DFT results

Y2NpRu3 in P63/mmc, #194 / DFT-r2SCAN / mean atomic volume 19.3 A^3/atom
AgC4N3 in Ima2, #46 / HSE06+D3 / mean atomic volume 15.5 A^3/atom
Hf2HgN in Cmcm, #63 / DFT-r2SCAN / mean atomic volume 16.2 A^3/atom
stillwellite-type SrBPO5 / DFT-r2SCAN / mean atomic volume 11.6 A^3/atom [observed: volume 11.75 Å³/atom (diffraction)]
Mg7Sn3O2 in Cmmm, #65 / DFT-r2SCAN / mean atomic volume 17.8 A^3/atom
Ta2Nb2Ru in R-3m, no spin / DFT-r2SCAN / mean atomic volume 17.0 A^3/atom
Ca4Pd4Si3 in C2/c, #15 / DFT-r2SCAN / mean atomic volume 19.9 A^3/atom
Sc2AsS in Pnma, #62 / DFT-r2SCAN / mean atomic volume 19.7 A^3/atom
Zn2Ge2AsP3 in C2, #5 / DFT-r2SCAN / mean atomic volume 20.5 A^3/atom
Sr2VN3 in C2/c, #15 / r²SCANh / mean atomic volume 16.0 A^3/atom
cuprite (Cu2O) / DFT-HSE06 / mean atomic volume 13.1 A^3/atom [observed: volume 12.96 Å³/atom (diffraction)]
TmRh6Si4 in P-6m2 / DFT-r2SCAN / mean atomic volume 14.3 A^3/atom
TaNbSe3 in P21/m / DFT-r2SCAN / mean atomic volume 20.6 A^3/atom
Pb(SO3)2 in Pa-3, no spin / DFT-HSE06 / mean atomic volume 15.4 A^3/atom
Mg2ZnS3 in Cmc21, #36 / DFT-r2SCAN / mean atomic volume 21.6 A^3/atom
Bi3AsTe6 in R3m / r²SCAN+rVV10 / mean atomic volume 33.4 A^3/atom